DFT results

We ran DFT (LDA) on NiRh2Te4 (Cm, no. 8) and found that its electronic density of states near the Fermi level (within about 0.4 eV) is 0.619 states/eV per atom. When the point defect V_Nb^× in Ta2NbC3 (P-3m1, no. 164) (24-atom cell) is calculated with DFT-PBEsol, the electronic density of states near the Fermi level (within about 0.4 eV) is 0.282 states/eV per atom. When CuRu (P4/mmm, no. 123) is calculated with DFT (LDA), the electronic density of states near the Fermi level (within about 0.4 eV) is 1.253 states/eV per atom. We ran LAK on face-centered cubic Al and found that its electronic density of states near the Fermi level (within about 0.4 eV) is 0.386 states/eV per atom, its intraband plasma frequency ω_p (isotropic average) is 12.33 eV and its ρ_0λ averaged over transport directions is 5.382 10⁻¹⁶ Ω m². In experiments on Al (Fm-3m), the plasma energy is 14.98 eV and the product of resistivity and mean free path is 7.6 10⁻¹⁶ Ω m² (single crystal, by Fuchs' model, residual resistivity against thickness). When ZrN (P63/mmc, no. 194) is calculated with DFT (r2SCAN), the electronic density of states near the Fermi level (within about 0.4 eV) is 0.283 states/eV per atom. We ran DFT-PBEsol on the point defect N_C (site 2 of 6) in SiC (Pm, no. 6) (1 in 12) and found that its electronic density of states near the Fermi level (within about 0.4 eV) is 0.040 states/eV per atom. We ran DFT-PBEsol on the point defect Nb_Mo^× in NbMoC2 (P-3m1, no. 164) (36-atom cell) and found that its electronic density of states near the Fermi level (within about 0.4 eV) is 0.567 states/eV per atom. We ran revPBE on Co2NiSi6 (P-3m1, no. 164) and found that its electronic density of states near the Fermi level (within about 0.4 eV) is 0.238 states/eV per atom. When Ga substituting for Sn in MgSnBi2 (R3m) (1 in 7) is calculated with BLYP (remark: doubtful), the electronic density of states near the Fermi level (within about 0.4 eV) is 0.350 states/eV per atom. We ran DFT (LDA) on YAl2Ge2 (P-3m1, no. 164) and found that its electronic density of states near the Fermi level (within about 0.4 eV) is 0.289 states/eV per atom. We ran DFT (LDA) on HfNbTi2O8 (P1, no. 1) (remark: doubtful) and found that its electronic density of states near the Fermi level (within about 0.4 eV) is 0.297 states/eV per atom. When the point defect Zn_Al in TiNbRu4Al2 (R-3m, no. 166) (25% Zn) is calculated with DFT (LDA) (remark: doubtful), the electronic density of states near the Fermi level (within about 0.4 eV) is 0.574 states/eV per atom.